First-principles data

[PET-OMAD-S (machine-learned potential)] CsAgC₂ in P4₂/mmc: formation energy = 0.4 eV/atom
[HSEsol] CrAs₂Se₆ in R3: net magnetic moment = 0.3 μB/atom
[PBEsol] LuNi₂TaO₆ in R3: bulk modulus = 175 GPa
[r²SCANh] Cu₂CrGaO₄ in P-3m1, parallel spin alignment: net magnetic moment = 0.4 μB/atom
[r2SCAN] Co₂Rh₂NiAg in Amm2, same cell size and shape as Co₂Cu₂NiAg: density of states within about 0.2 eV of the Fermi level = 0.663 states/eV per atom, spin polarisation near the Fermi level = -53.31 %, largest spin moment on one atom = 2.044 μB
[HSE06] SbGaO₃ in R3m: calculated band gap = 4.0 eV
[r²SCAN+D3(BJ)] ZrNbSn₂Te₈ in Pm: volume = 32 Å³/atom
[LDA] Sr₂NiO₂Cl₂ in I4/mmm, spin-polarized, FM: density of states within about 0.4 eV of the Fermi level = 0.486 states/eV per atom, spin polarisation near the Fermi level = -46.52 %, largest spin moment on one atom = 0.507 μB
[PBEsol] CdMg7S6Se2 in P3m1, +1% biaxial strain in the (0001) plane: calculated band gap = 2.3 eV
[r²SCAN+D3(BJ)] AsS₂ in P4₂nm: density of states within about 0.4 eV of the Fermi level = 0.215 states/eV per atom
[HSE06@PBE] Hg₂SO₄ in P2/c, -2.4% axial strain along [010] at fixed cross-section: calculated band gap = 3.0 eV
[LDA] VPdAu in Pmmm, +2% axial strain along [001] at fixed cross-section: density of states within about 0.2 eV of the Fermi level = 0.823 states/eV per atom
[GFN1-xTB (tight binding)] Ga₇NP₃As₃ in R3m: volume = 22 Å³/atom
[MACE-MPA-0 (machine-learned potential)] Sn5Si10C in P3m1: elastic constant C44 = 26.15 GPa, Poisson's ratio (Hill average) = 0.310, Vickers hardness (empirical estimate) = 4.171 GPa, longitudinal speed of sound in a polycrystal = 5.043 km/s, transverse speed of sound in a polycrystal = 2.644 km/s, elastic Debye temperature = 308.3 K
[r2SCAN] Mg3CdSnO6 in R3m: volume = 13 Å³/atom
[PBEsol] B₁₃P₂ in R-3m: density of states within about 0.4 eV of the Fermi level = 0.205 states/eV per atom
[PBEsol] InB₃AsSb₃ in Amm2 (remark: doubtful): extinction coefficient at 589 nm = 0.613
[r2SCAN] In4BP5 in I-4m2: bulk modulus = 77 GPa
[PBEsol] CuAlF6 in R-3: largest spin moment on one atom = 1.097 μB
[TASK] chalcopyrite CuAlTe₂, +1.6% strain applied along the [100] axis: calculated smallest direct gap = 2.332 eV; vs measured: unstrained CuAlTe2 (chalcopyrite, I-42d): band gap = 2.06 eV (300 K)
[r²SCAN+rVV10] ZrPt₂S₆ in C2/m: lattice constant a = 13.23 Å, lattice constant b = 3.588 Å, lattice constant c = 7.930 Å, density = 6.157 g/cm³, mean distance to the nearest neighbour = 2.415 Å, β of the conventional cell = 105.1 °
[r2SCAN] 8H-SiC in P63mc, +1.8% shear strain between [11-20] and [1-100]: calculated smallest direct gap = 3.228 eV; vs measured: unstrained SiC (3C, F-43m): smallest direct gap = 6.0 eV (298 K)
[PBEsol] MnFeCo₂Pd₄ in Pmm2: density = 10.35 g/cm³, mean distance to the nearest neighbour = 2.554 Å, lattice constant a = 3.732 Å, lattice constant b = 3.799 Å, lattice constant c = 7.402 Å, mean distance from the Pd site to its 12 nearest neighbours = 2.669 Å
[PBEsol] AlTaO₄ in Cmcm: volume = 12 Å³/atom; vs measured: AlTaO4 (C2/m): volume = 11.73 Å³/atom (diffraction)
[r2SCAN] Mo₃Rh in Pm-3n: Poisson's ratio (Hill average) = 0.334, longitudinal speed of sound in a polycrystal = 6.276 km/s, transverse speed of sound in a polycrystal = 3.132 km/s, elastic Debye temperature = 421.8 K
[LDA] A15 Zr₃Au (remark: doubtful: it includes the strain energy of another functional's geometry): formation energy = -0.4 eV/atom
[r2SCAN] Y₂Pd₃ZnSi₄ in P-4m2, (001) biaxial strain, ε = -2%: lattice constant a = 4.006 Å, lattice constant c = 10.53 Å, density = 6.628 g/cm³, mean distance to the nearest neighbour = 2.554 Å, shortest distance from Y to its first shell of neighbours = 3.039 Å, longest distance from Y to its first shell of neighbours = 3.347 Å
[HSE06] Rh6Cu3AlIn2 in C2/m (remark: doubtful: it includes the strain energy of another functional's geometry): formation energy = -0.4 eV/atom
[r2SCAN] Co₂Fe₂Ni₃ in Cm: density of states within about 0.2 eV of the Fermi level = 0.850 states/eV per atom, spin polarisation near the Fermi level = -67.20 %, largest spin moment on one atom = 2.997 μB
[BEEF-vdW] TiPt₃Au₂ in Cmmm: volume = 17 Å³/atom
[r²SCAN+D3(BJ)-ATM] C₄H₆N₆O₃ in C2/c, at 4 GPa (remark: doubtful): hole mass (harmonic mean over directions) = 3.151 m_e
[MACE-MPA-0 (machine-learned potential)] ordered Ga₀.₅Al₀.₅As₀.₂₅Sb₀.₇₅ in C2 (remark: without LO-TO splitting): highest zone-center phonon frequency = 302 cm-1